First-principles data

tungsten molybdenum selenide WMoSe4, isolated sheet, +1.5% uniaxial strain in its plane, at right angles to a shortest lattice vector, other dimensions held by HSE06@PBE -> calculated band gap 2.0 eV
Ge4SSe3 (Pm), +1% uniaxial strain along [010] by GW (G₀W₀@PBE) (remark: doubtful: the step to a band edge, which was taken from another method's bands, may not hold here) -> calculated band gap 1.0 eV; vs experimental value: GeS0.25Se0.75 (alloy, Pnma): band gap = 1.27 eV (nanostructure, diffuse reflectance)
LiAg3H4F8 (R-3m, no. 166) by LDA -> calculated band gap 1.6 eV
hexagonal yttria (P-3m1, no. 164) by r2SCANh -> calculated band gap 5.6 eV; vs experimental value: Y2O3 (cubic, Ia-3): band gap = 5.6 eV
In4N3P (P3m1, no. 156) by r2SCAN -> calculated band gap 0.0 eV
vanadium rhenium sulfide V3ReS8 (P-6m2, no. 187), at 1.5 GPa by PBE+D3(BJ) -> calculated band gap 0.0 eV
TaRu2Ag intermetallic (Fm-3m, no. 225) by PBE -> calculated band gap 0.0 eV
Ta3Pt3Ge2Si (P-6, no. 174) by PBEsol -> calculated band gap 0.0 eV
PbCd3Se2Te2 (R3m, no. 160) by r2SCAN -> calculated band gap 0.0 eV
GeSiO4 (P21/c), +1% uniaxial strain along [100] by GW (G₀W₀@PBE) -> calculated band gap 5.1 eV
GaAlNAs (P3m1, no. 156), -1.2% uniaxial strain along [11-20] by PBEsol -> calculated band gap 0.0 eV
Ru3RhCo2Al6 (Cmmm) by r2SCAN -> calculated band gap 0.0 eV